Computed values

| Formula | Symmetry | Case | experimental value | Functional | Remark | Result |
|---|---|---|---|---|---|---|
| ScZrGa$_4$ | Imm2, no. 44 | Ta replacing Sc, 25% Ta-doped | - | rev-vdW-DF2 | - | density of states within about 0.4 eV of the Fermi level 0.324 states/eV per atom |
| stannite Cu2ZnGeS4 | I-42m | Bi substituting for Zn, 1 in 4 | undoped Cu2ZnGeS4 (stannite, I-42m): band gap = 2.25 eV (300 K, direct) | r²SCAN+SOC | - | computed widest gap near the Fermi level 0.518 eV; computed gap between filled and empty levels 0.000 eV |
| In$_4$GaP$_3$Sb$_2$ | Imm2, no. 44 | - | - | r2SCAN meta-GGA | - | volume 28.1 Å³ per atom |
| Y$_6$CSe$_5$ | C2/m, no. 12 | (010)-oriented surface, thickness t = 11.9 Å | - | DFT (PBEsol) | - | surface energy 0.89 J/m² |
| zirconium(IV) molybdate | P$\bar{3}$m1, no. 164 | Zn replacing Mo, 16.7% Zn-doped | - | PBEsol+SOC | - | net spin moment of the cell 3.999 μB; largest spin moment on one atom 1.407 μB; largest orbital moment on one atom, in size 0.021 μB |
| YPd4Sb2 | P42/mnm | - | - | r2SCAN meta-GGA | - | lattice constant a 7.881 Å; lattice constant c 4.326 Å |
| Lu$_3$Sc$_3$Al$_2$N | Fmm2, no. 42 | - | - | HSE06 hybrid DFT | - | density of states within about 0.4 eV of the Fermi level 0.679 states/eV per atom; energy of mixing from Sc6Al2N and Lu6Al2N in the Fm-3m structure 10.94 meV/atom |
| Ca3Pd2Ga3Ge | P-62m | (10-10) surface, 6.3 Å film | - | PET-OMAD-S (machine-learned potential) | - | surface energy 0.91 J/m² |
| beta-molybdenum digermanide | - | Y replacing Mo, substituted fraction x = 1/9 | - | DFT (PBEsol) | - | lattice constant a 3.333 Å; lattice constant c 8.313 Å; mean distance from the doped site to its 10 nearest neighbours 2.815 Å; change in volume per atom 3.754 % |
| NaSrRu$_2$O$_6$ | Pmc2$_1$, no. 26 | neutral vacant Na site, 40 atoms per supercell | - | HSE06 hybrid DFT | - | largest spin moment on one atom 1.543 μB |
| BaMgBiF | P4/nmm | (100) surface, 13.9 Å film | - | DFT (PBEsol) | - | ionization energy 3.28 eV |
| TaNiSi | R$\bar{3}$m, no. 166 | (10$\bar{1}$1)-oriented surface, thickness t = 9.9 Å | - | DFT (PBEsol) | - | surface energy 2.44 J/m² |
| Sc$_4$NiIn$_3$ | P4/mmm, no. 123 | Pb replacing In (site 1 of 2), substituted fraction x = 1/12 | - | DFT (PBEsol) | doubtful | net spin moment of the cell 3.521 μB |
| RuCo$_2$Ni | P3m1, no. 156 | - | - | r²SCAN+rVV10 | - | density of states within about 0.4 eV of the Fermi level 1.034 states/eV per atom; spin polarisation near the Fermi level -30.95 %; largest spin moment on one atom 1.978 μB |
| wolframite-type magnesium molybdate | - | - | MgMoO4 (C2/m): band gap = 4.97 eV (single crystal, optical absorption edge) | mBEEF | - | computed widest gap near the Fermi level 2.871 eV; computed gap between filled and empty levels 2.871 eV |
| Sr$_2$ScO$_3$F | P4/nmm, no. 129 | (100)-oriented surface, thickness t = 4.0 Å | - | HSE06 hybrid DFT | - | electron affinity 1.14 eV |